Calculated properties

HSE06 gives Sc<sub>5</sub>Si<sub>3</sub> (space group P6<sub>3</sub>/mcm, No. 193) a unit cell dimension a of 7.862 angstrom and a unit-cell edge length c of 5.827 angstrom. In the lab, Sc5Si3 (P63/mcm) shows a = 7.861, c = 5.812 Å (Mn5Si3 type).

vdW-DF3-opt2 gives Hf<sub>2</sub>Au (space group I4/mmm, No. 139) a unit cell dimension a of 3.224 angstrom and a unit-cell edge length c of 11.577 angstrom. Experiment gives it a = 3.231, c = 11.606 Å (diffraction).

vdW-DF-cx predicts that Cr<sub>2</sub>SiO<sub>4</sub> (space group Fddd, No. 70) has a unit cell dimension a of 5.708 angstrom, a lattice parameter b of 9.514 angstrom and a unit-cell edge length c of 11.034 angstrom. In experiments on Cr2SiO4 (Fddd), a = 5.701, b = 9.585, c = 11.165 Å (diffraction, on the paper's own axes).

optB86b-vdW gives orthorhombic ZnSiN2 (space group Pna21) a unit cell dimension a of 5.257 angstrom, a lattice parameter b of 6.272 angstrom and a unit-cell edge length c of 5.050 angstrom. Experimentally, it has a = 5.246, b = 6.28, c = 5.022 Å (powder XRD, on the paper's own axes).

PBE predicts that chalcopyrite TlCuSe<sub>2</sub> has a unit cell dimension a of 5.963 angstrom and a unit-cell edge length c of 12.020 angstrom. When it is measured, a = 5.832, c = 11.63 Å (chalcopyrite).

r2SCAN gives BaMnF4 (space group Cmc21) a unit cell dimension a of 4.248 angstrom, a lattice parameter b of 15.052 angstrom and a unit-cell edge length c of 5.947 angstrom. In the lab, it shows a = 4.219, b = 15.098, c = 6.001 Å (245 K, diffraction, on the paper's own axes).

optB88-vdW predicts that lacunar spinel GaMo<sub>4</sub>S<sub>8</sub> (space group F-43m, No. 216) has a unit cell dimension a of 9.814 angstrom. Experimentally, it has a = 9.74 Å (diffraction).

r2SCAN gives FeB-type YPt a unit cell dimension a of 7.068 angstrom, a lattice parameter b of 4.498 angstrom and a unit-cell edge length c of 5.551 angstrom.